{"formula": "Li₅N₄Re", "sg": "Pmmn", "xc": "DFT (r2SCAN)", "atomic volume [Å³/atom]": 10.7}
{"formula": "MoO₅Se", "sg": "Cm", "xc": "r2SCAN+U", "atomic volume [Å³/atom]": 16.8}
{"formula": "RaSnSe2", "sg": "Cm", "xc": "vdW-DF-cx", "atomic volume [Å³/atom]": 31.9}
{"formula": "Ba5PdPb2", "sg": "Fmmm", "xc": "DFT (r2SCAN)", "atomic volume [Å³/atom]": 41.8}
{"formula": "Co2NbSn", "sg": "I4/mmm", "measured": "Co2NbSn (Fm-3m): volume 14.56 Å³/atom (diffraction)", "xc": "DFT (r2SCAN)", "atomic volume [Å³/atom]": 14.4}
{"formula": "RhSe", "sg": "P6₃/mmc", "measured": "volume 15.95 Å³/atom (diffraction)", "xc": "DFT (r2SCAN)", "atomic volume [Å³/atom]": 16.9}
{"formula": "RaBaPb", "sg": "Pnma", "xc": "r2SCAN+rVV10", "atomic volume [Å³/atom]": 46.1}
{"formula": "PdReCl6", "sg": "R-3", "xc": "r2SCAN+rVV10", "atomic volume [Å³/atom]": 22.7}